First-principles data

Calculations on alumotantite (AlTaO$_4$) (biaxial ε$_∥$ = -1%, (100) plane) with DFT (LDA) (remark: doubtful: the k-points may have missed a band edge, or a crossing of bands) yield a computed bandgap of 3.09 eV.
Calculations on hexagonal MoSeTe (No. 187) with rev-vdW-DF2 yield a computed bandgap of 0.27 eV.
Calculations on trigonal ordered Hf$_{0.5}$Zr$_{0.5}$S$_2$ (No. 164) (under an applied pressure of 2 GPa) with PBE0@PBE yield a computed bandgap of 2.03 eV.
With GW (G0W0 from PBE), we obtain for orthorhombic TiSiO$_4$ (No. 65) a computed bandgap of 2.79 eV.
With r²SCAN0, we obtain for Al2GaNP2 (P3m1) (at 3 GPa) a computed bandgap of 1.17 eV.
With HSE06@PBE, we obtain for tetragonal HfWO$_5$ (No. 107) a computed bandgap of 3.28 eV.
With SCAN, we obtain for 2H-CuGaO$_2$ (biaxial ε$_∥$ = -1%, (0001) plane) a computed bandgap of 1.07 eV. Measurements on unstrained CuGaO2 (delafossite) find an optical gap of 3.6 eV (direct absorption edge).
Calculations on K4PbCTe (#160) (on the lattice of K4PbCSe) with DFT (r2SCAN) yield a computed bandgap of 0.91 eV.
With r²SCAN+D4, we obtain for trigonal In$_3$Ga$_5$Se$_6$S$_2$ (No. 156) a computed bandgap of 1.22 eV.
With HSEsol, we obtain for orthorhombic InNbO$_4$ (No. 65) a computed bandgap of 3.50 eV.
Calculations on monoclinic ordered WS$_{0.5}$Se$_{1.5}$ (No. 10) with DFT (LDA) yield a computed bandgap of 0.75 eV.
Calculations on SnSSe (R3m) (on the lattice of WSSe) with optB88-vdW yield a computed bandgap of 0.00 eV. Experiment gives SnSSe (alloy, P-3m1) a band gap of 1.59 eV (nanostructure, diffuse reflectance).
Calculations on orthorhombic TaReB (No. 69) with WC yield a computed bandgap of 0.00 eV.
With PBEsol+D3(BJ), we obtain for rhombohedral InGaZnO$_4$ (No. 160) a computed bandgap of 1.23 eV. In experiments on InGaZnO4 (R-3m), the band gap is 3.27 eV (powder, optical gap).
Calculations on tetragonal KLaTiO$_4$ (No. 129) with AM05 yield a computed bandgap of 2.47 eV. In experiments on it, the band gap is 4.09 eV (powder).
Calculations on orthorhombic SnSi$_3$C$_2$Ge$_2$ (No. 25) (biaxial ε$_∥$ = +1%, (001) plane) with DFT (r2SCAN) yield a computed bandgap of 0.00 eV.
Calculations on Cs2LiLuCl6 (R-3m) with HSE06@PBE yield a computed bandgap of 6.81 eV.
Calculations on Mo4S5Se3 (P3m1) (-1% biaxial strain in the (0001) plane) with HSE06@PBE yield a computed bandgap of 0.87 eV.
Calculations on BaPb2As2O8 (P1) (-2% biaxial strain in the (010) plane) with PBE0@PBE yield a computed bandgap of 5.48 eV.
Calculations on Cd3SSeTe (#156) (+3% biaxial strain in the (0001) plane) with PBEsol0 yield a computed bandgap of 1.27 eV.
Calculations on rutile SnO$_2$ (biaxial ε$_∥$ = +1.6%, (001) plane) with HSE06@PBE yield a computed bandgap of 2.68 eV. When unstrained SnO2 (P42/mnm) is measured, the band gap is 3.62 eV (300 K).
With DFT (PBE), we obtain for tetragonal Na$_2$Zn (No. 140) (in the Na$_2$Au lattice) a computed bandgap of 0.00 eV.
With DFT (PBE), we obtain for CaMnSe3 (I4/m) (+1.5% biaxial strain in the (110) plane, other dimensions held) (remark: not the ground state) a computed bandgap of 0.00 eV.
Calculations on ZrSiO4 (I41/amd) with HSE06@PBE yield a computed bandgap of 6.74 eV. When it is measured, the band gap is 7.1 eV (estimate from synchrotron-excited luminescence spectra).